Computed values

ordered WS0.5Se0.5Te [P3m1]
functional: rev-vdW-DF2
unit-cell parameter a: 3.377 Å
c: 13.45 Å
crystal density: 9.177 g/cm^3
average nearest-neighbor distance ⟨dNN⟩: 2.604 Å

MgZnO2 [P-4m2]
functional: LDA
unit-cell parameter a: 3.193 Å
c: 8.909 Å
crystal density: 4.448 g/cm^3
average nearest-neighbor distance ⟨dNN⟩: 1.945 Å

Pt1 Ru1 [P-6m2], at 4 GPa
functional: r2SCAN
unit-cell parameter a: 2.747 Å
c: 4.374 Å
crystal density: 17.20 g/cm^3
average nearest-neighbor distance ⟨dNN⟩: 2.702 Å
minimum first-shell coordination distance d_min of Pt: 2.702 Å
longest Pt–X distance (X = first-shell neighbor): 2.747 Å

Al2 Fe1 La3 O9 [Cmmm], +3% biaxial strain in the (001) plane
functional: PBEsol
unit-cell parameter a: 5.522 Å
lattice parameter b: 16.57 Å
c: 3.724 Å
crystal density: 6.536 g/cm^3
average nearest-neighbor distance ⟨dNN⟩: 2.050 Å
minimum first-shell coordination distance d_min of Fe: 1.862 Å

Mo1 Te4 Ti1 [P-6m2], -1% uniaxial strain along [1-100]
functional: rev-vdW-DF2
unit-cell parameter a: 3.598 Å
c: 13.82 Å
crystal density: 6.966 g/cm^3
average nearest-neighbor distance ⟨dNN⟩: 2.750 Å
minimum first-shell coordination distance d_min of Ti: 2.762 Å
longest Ti–X distance (X = first-shell neighbor): 2.769 Å

ordered Ba0.5Sr0.5FI [R-3m]
functional: PBEsol
unit-cell parameter a: 4.261 Å
c: 36.16 Å
crystal density: 4.527 g/cm^3
average nearest-neighbor distance ⟨dNN⟩: 2.949 Å

trigonal Se [P3221], at 6 GPa
functional: r2SCAN+D3(BJ)
unit-cell parameter a: 3.861 Å
c: 5.109 Å
crystal density: 5.965 g/cm^3
average nearest-neighbor distance ⟨dNN⟩: 2.414 Å
minimum first-shell coordination distance d_min of Se: 2.414 Å
longest Se–X distance (X = first-shell neighbor): 2.414 Å
measured: Se (hexagonal, P3121) at ambient pressure: a = 4.366, c = 4.959 Å (298 K), density 4.8 g/cm³ (300 K)

ordered Sn0.5Si0.5O2 [C2], +0.8% uniaxial strain along [010]
functional: PBEsol
unit-cell parameter a: 5.241 Å
lattice parameter b: 9.385 Å
c: 8.874 Å
crystal density: 3.208 g/cm^3
average nearest-neighbor distance ⟨dNN⟩: 1.700 Å
minimum first-shell coordination distance d_min of Sn: 1.917 Å

SrPbRu2O6 [I-42m], -1% biaxial strain in the (110) plane
functional: PBEsol
unit-cell parameter a: 5.494 Å
c: 7.861 Å
crystal density: 8.302 g/cm^3
average nearest-neighbor distance ⟨dNN⟩: 2.076 Å
minimum first-shell coordination distance d_min of O: 1.962 Å
longest O–X distance (X = first-shell neighbor): 1.999 Å

Cd1 Mg1 O6 Zn4 [P3m1], +0.8% biaxial strain in the (0001) plane
functional: PBE
unit-cell parameter a: 3.356 Å
c: 16.12 Å
crystal density: 5.220 g/cm^3
average nearest-neighbor distance ⟨dNN⟩: 2.012 Å
minimum first-shell coordination distance d_min of Zn: 1.983 Å
longest Zn–X distance (X = first-shell neighbor): 2.032 Å

Hf1 Se4 Sn1, nanosheet, +2% uniaxial strain along a shortest lattice vector
functional: PBE
unit-cell parameter a: 3.828 Å
lattice parameter b: 6.719 Å
average nearest-neighbor distance ⟨dNN⟩: 2.710 Å
distance between the outermost atomic planes: 3.168 Å
minimum first-shell coordination distance d_min of Se: 2.698 Å
longest Se–X distance (X = first-shell neighbor): 2.800 Å

LuNbSe6, sheet
functional: PBEsol
unit-cell parameter a: 3.537 Å
lattice parameter b: 5.258 Å
average nearest-neighbor distance ⟨dNN⟩: 2.584 Å
distance between the outermost atomic planes: 6.656 Å

Mg5CdO6 [C2/m], +1.5% biaxial strain in the (001) plane
functional: PBEsol
unit-cell parameter a: 16.11 Å
lattice parameter b: 3.083 Å
c: 5.259 Å
crystal density: 4.460 g/cm^3
average nearest-neighbor distance ⟨dNN⟩: 2.128 Å
minimum first-shell coordination distance d_min of Cd: 2.276 Å

Hf1 N4 Nb2 Ta1 [P2/m], at 5 GPa
functional: LDA
unit-cell parameter a: 5.334 Å
lattice parameter b: 3.093 Å
c: 5.336 Å
crystal density: 12.04 g/cm^3
average nearest-neighbor distance ⟨dNN⟩: 2.167 Å
minimum first-shell coordination distance d_min of N: 2.153 Å

stannite Cu2ZnSnSe4
functional: PBE
unit-cell parameter a: 5.765 Å
c: 11.53 Å
crystal density: 5.437 g/cm^3
average nearest-neighbor distance ⟨dNN⟩: 2.465 Å
minimum first-shell coordination distance d_min of Zn: 2.506 Å
longest Zn–X distance (X = first-shell neighbor): 2.506 Å
measured: a = 5.688, c = 11.341 Å (stannite, 300 K), density 5.675 g/cm³ (stannite, 300 K, X-ray)

Sn6S5Se [Amm2], -2% biaxial strain in the (001) plane
functional: rev-vdW-DF2
unit-cell parameter a: 12.16 Å
lattice parameter b: 4.032 Å
c: 11.69 Å
crystal density: 5.514 g/cm^3
average nearest-neighbor distance ⟨dNN⟩: 2.646 Å
minimum first-shell coordination distance d_min of Sn: 2.621 Å

tetradymite-type Sb2SeTe2 [R-3m]
functional: PBE+D3(BJ)
unit-cell parameter a: 4.190 Å
c: 29.34 Å
crystal density: 6.451 g/cm^3
average nearest-neighbor distance ⟨dNN⟩: 2.986 Å
minimum first-shell coordination distance d_min of Te: 2.984 Å
longest Te–X distance (X = first-shell neighbor): 2.984 Å
measured: a = 4.178, c = 29.896 Å (rhombohedral tetradymite, 300 K, hexagonal setting, powder XRD)

Fe8 Ga1 Nb3 [P3m1]
functional: PBE
unit-cell parameter a: 4.785 Å
c: 7.805 Å

Cd1 Cu1 O4 Sn2 [P4mm], at 2 GPa
functional: rev-vdW-DF2
unit-cell parameter a: 3.869 Å
c: 8.247 Å
crystal density: 6.420 g/cm^3
average nearest-neighbor distance ⟨dNN⟩: 2.128 Å
minimum first-shell coordination distance d_min of O: 1.954 Å
longest O–X distance (X = first-shell neighbor): 2.312 Å

Co9 Nb1 Ti2 [Cmmm], +1.2% uniaxial strain along [100]
functional: r2SCAN
unit-cell parameter a: 5.097 Å
lattice parameter b: 15.11 Å
c: 3.540 Å
crystal density: 8.761 g/cm^3
average nearest-neighbor distance ⟨dNN⟩: 2.500 Å
minimum first-shell coordination distance d_min of Nb: 2.535 Å

CaFe2Al2O7 [R-3c]
functional: PBE+U
unit-cell parameter a: 5.436 Å
c: 47.22 Å

Al4 Cu1 Pd1 [P4/mmm]
functional: PBE
unit-cell parameter a: 4.204 Å
c: 5.800 Å
crystal density: 4.502 g/cm^3
average nearest-neighbor distance ⟨dNN⟩: 2.541 Å

Bi2 Ca1 [Cmcm]
functional: PBEsol
unit-cell parameter a: 4.723 Å
lattice parameter b: 16.78 Å
c: 4.523 Å
crystal density: 8.486 g/cm^3
average nearest-neighbor distance ⟨dNN⟩: 3.255 Å
measured: a = 4.696, b = 17.081, c = 4.611 Å (orthorhombic ZrSi2 type, 300 K, powder XRD, on the paper's own axes)

ordered PdTe0.5Se0.5S [P2_1]
functional: rVV10
unit-cell parameter a: 5.846 Å
lattice parameter b: 7.793 Å
c: 5.974 Å
crystal density: 5.900 g/cm^3
average nearest-neighbor distance ⟨dNN⟩: 2.385 Å
conventional-cell β: 90.39 deg

NbCrC [P4/nmm]
functional: r2SCAN
unit-cell parameter a: 3.116 Å
c: 7.132 Å
crystal density: 7.528 g/cm^3
average nearest-neighbor distance ⟨dNN⟩: 2.041 Å

Co1 Pd1 Si2 [P2_1/m], +0.75% uniaxial strain along [100]
functional: PBE
unit-cell parameter a: 5.452 Å
lattice parameter b: 3.270 Å
c: 6.001 Å
crystal density: 6.878 g/cm^3
average nearest-neighbor distance ⟨dNN⟩: 2.329 Å
minimum first-shell coordination distance d_min of Si: 2.272 Å

ordered Zn0.5Cd0.5O [Cm], +2% biaxial strain in the (010) plane
functional: PBE
unit-cell parameter a: 12.80 Å
lattice parameter b: 3.361 Å
c: 6.165 Å
crystal density: 5.943 g/cm^3
average nearest-neighbor distance ⟨dNN⟩: 2.062 Å
minimum first-shell coordination distance d_min of Zn: 1.985 Å

LaScAl2O6 [P4/mmm], at 5 GPa
functional: PBE
unit-cell parameter a: 3.703 Å
c: 7.392 Å
crystal density: 5.470 g/cm^3
average nearest-neighbor distance ⟨dNN⟩: 1.985 Å
minimum first-shell coordination distance d_min of Sc: 2.557 Å
longest Sc–X distance (X = first-shell neighbor): 2.618 Å

Ta2Nb3As5 [C2/m], at 3 GPa
functional: r2SCAN
unit-cell parameter a: 12.55 Å
lattice parameter b: 3.410 Å
c: 9.285 Å
crystal density: 9.177 g/cm^3
average nearest-neighbor distance ⟨dNN⟩: 2.575 Å
minimum first-shell coordination distance d_min of Ta: 2.536 Å

ordered MoS1.5Te0.5 [Imm2], +1.6% uniaxial strain along [100]
functional: PBE+D3(BJ)
unit-cell parameter a: 3.281 Å
lattice parameter b: 25.59 Å
c: 5.533 Å
crystal density: 5.945 g/cm^3
average nearest-neighbor distance ⟨dNN⟩: 2.446 Å
minimum first-shell coordination distance d_min of S: 2.381 Å

CdCl2-type NiCl2 [R-3m], at 3 GPa
functional: rev-vdW-DF2
unit-cell parameter a: 3.401 Å
c: 16.17 Å
crystal density: 3.985 g/cm^3
average nearest-neighbor distance ⟨dNN⟩: 2.361 Å
measured: NiCl2 (R-3m) at ambient pressure: a = 3.48 Å; NiCl2 (hexagonal, R-3m) at ambient pressure: density 3.55 g/cm³ (298 K)

δ-TiH2 [Fm-3m], at 9 GPa
functional: PBE
unit-cell parameter a: 4.339 Å
crystal density: 4.056 g/cm^3
average nearest-neighbor distance ⟨dNN⟩: 1.879 Å
minimum first-shell coordination distance d_min of Ti: 1.879 Å
longest Ti–X distance (X = first-shell neighbor): 1.879 Å
relative volume variation: -5.555 %
measured: TiH2 (fcc, Fm-3m) at ambient pressure: a = 4.44 Å (made by self-propagating combustion synthesis, X-ray diffraction), density 3.75 g/cm³